Calculated properties

SevenNet-l3i5 (machine-learned potential) gives Tl2FBr (space group No. 166) a frequency of the lowest Γ-point optical mode (negative values denote imaginary frequencies) of 25.87 cm^-1.
PBEsol gives Ba2SrO3 (space group Cmcm) (remark: without LO-TO splitting) a highest optical phonon frequency at Γ of 443 cm^-1.
PBEsol predicts that InS (space group Cmcm) has a ρ_calc of 5.580 g cm⁻³, a mean NN distance of 2.804 angstrom, an a of 3.799 angstrom, a lattice constant b of 6.580 angstrom, a unit-cell parameter c of 6.994 angstrom and an In-site bond length averaged over the 6 nearest neighbours of 2.805 angstrom. Experimentally, InS (Pnnm) has a density of 5.18 g/cm³.
PBE0-1/3 predicts that MgK2Cl2I2 (space group No. 139) has a calculated electronic band gap of 6.1 eV.
r2SCAN predicts that BiSbGeO5 (space group No. 8) has an a of 5.397 angstrom, a lattice constant b of 15.91 angstrom, a unit-cell parameter c of 5.428 angstrom, a ρ_calc of 6.891 g cm⁻³, a mean NN distance of 1.902 angstrom and a β (conventional cell) of 91.40 °.
HSE06 predicts that MgCN2 (space group No. 166) (+1% uniaxial strain along [0001]) has an a of 3.261 angstrom, a unit-cell parameter c of 14.24 angstrom, a ρ_calc of 2.443 g cm⁻³, a mean NN distance of 1.469 angstrom, a min. C–1NN distance of 1.223 angstrom and a first-shell C bond distance (max.) of 1.223 angstrom. In experiments on unstrained MgCN2 (R-3m), a = 3.273, c = 14.128 Å (powder X-ray diffraction).
PBEsol gives MgPb2SSe2 (space group Cmc21) (on the lattice of MgHg2SSe2) (remark: without LO-TO splitting) a highest optical phonon frequency at Γ of 373 cm^-1.
PBEsol predicts that LiAgCdSiSe3Te (space group P1) has a cell volume per atom of 25 Å3/atom.